DFT results

We ran DFT (PBE) on BaCaNb2O6 in P4/mmm (remark: doubtful) and found that its density of states within about 0.2 eV of the Fermi level is 0.248 states/eV per atom.

We ran revPBE on ZrN in P63/mmc and found that its density of states within about 0.2 eV of the Fermi level is 0.264 states/eV per atom.

When Sn2GeSiO8 in Pm (+1.5% biaxial strain in the (001) plane, other dimensions held) is calculated with HSE06@PBE, the theoretical smallest direct gap is 2.563 eV.

When NiPdPt2Si4 in Pm, monoclinic is calculated with MACE-MPA-0 (machine-learned potential), the volume is 14.4 Å³/atom.

When BiRh2 in Fm-3m, cubic is calculated with DFT (LDA), the density of states within about 0.2 eV of the Fermi level is 0.457 states/eV per atom and the mean Fermi velocity is 6.400 10⁵ m/s.

When Ni2FeTi2Zr in P21/m, monoclinic (+1% biaxial strain in the (001) plane) is calculated with DFT (PBEsol), the lattice constant a is 3.025 Å, the lattice constant b is 4.143 Å, the lattice constant c is 13.52 Å, the density is 7.078 g/cm³, the mean distance to the nearest neighbour is 2.482 Å and the shortest distance from Fe to its first shell of neighbours is 2.512 Å.

When KInP2S7 in C2 (+3% biaxial strain in the (010) plane) is calculated with MACE-MPA-0 (machine-learned potential), the volume is 27.5 Å³/atom. In experiments on unstrained KInP2S7 (C2), the volume is 24.74 Å³/atom (diffraction).

We ran PBE0@PBE on BaSrZr2O6 in P4/mmm (+2.25% shear strain between [100] and [001]) and found that its theoretical smallest direct gap is 6.026 eV.

When BeCdSeTe in P3m1, trigonal is calculated with DFT (PBE), the volume is 26.1 Å³/atom.

When CuSeO4 in Cmcm, orthorhombic is calculated with hybrid DFT (HSE06), the largest spin moment on one atom is 0.801 μB. In experiments on CuSeO4 (Pnma), the ordered moment is 0.9 μB (for Cu, 7.2 K).

We ran DFT (PBE) on TaTiBa2O6 in P4/mmm, tetragonal (+2.4% biaxial strain in the (100) plane, other dimensions held) and found that its theoretical band gap is 0.00 eV.

We ran DFT (PBEsol) on tetragonal Mo5Si3 in I4/mcm (+4.5% biaxial strain in the (110) plane) and found that its lattice constant a is 9.690 Å, its lattice constant c is 5.089 Å, its density is 7.861 g/cm³, its mean distance to the nearest neighbour is 2.533 Å, its shortest distance from Mo to its first shell of neighbours is 2.497 Å and its longest distance from Mo to its first shell of neighbours is 3.346 Å. In the lab, unstrained Mo5Si3 (I4/mcm) shows a = 9.642, c = 4.909 Å. In the lab, unstrained Mo5Si3 (tetragonal, I4/mcm) shows a density of 8.24 g/cm³.

We ran PET-OMat-S (machine-learned potential) on a 2D sheet of TiGePTe2 (-2% biaxial strain in its plane) and found that its energy relative to the unstrained cell is 4.895 meV/atom and its mean in-plane stress, positive in tension is -1.610 N/m.

When ordered Mg0.25Zn0.75O in P3m1, trigonal (+3% biaxial strain in the (0001) plane, other dimensions held) is calculated with HSE06@PBE, the theoretical smallest direct gap is 2.672 eV. As measured, Mg0.25Zn0.75O (alloy, P63mc) has a band gap of 3.83 eV (film, optical absorption).

When γ-Si3N4 (at 4.5 GPa) is calculated with RPBE, the volume is 8.4 Å³/atom. As measured, Si3N4 (P63/m) at ambient pressure has a volume of 10.40 Å³/atom (295 K, diffraction).

We ran WC on Ge5SiN8 in I-4 (+2% biaxial strain in the (001) plane) and found that its mean electron effective mass is 0.25 m_e.